Computed values

Cr₃Hf₂Mn in R3̄m by MACE-MPA-0 (machine-learned potential) (remark: without LO-TO splitting) => highest zone-center phonon frequency 343 cm-1
Pt₂RhZn in Cmmm, biaxially strained by -1.5% in the (001) plane by OFR2 (remark: doubtful) => energy relative to the unstrained cell 9.276 meV/atom
CaTiCu2Ge in I-4m2, on the lattice of CaTiIr2Ge by optPBE-vdW => density of states within about 0.2 eV of the Fermi level 0.612 states/eV per atom
Mg2PN3 in Cmc21, +1% uniaxial strain along [001], other dimensions held by SCAN+rVV10 => theoretical band gap 4.28 eV; vs experimental value: unstrained Mg2PN3 (Cmc21): optical gap = 5.0 eV (at an unstated temperature, by diffuse reflectance spectroscopy)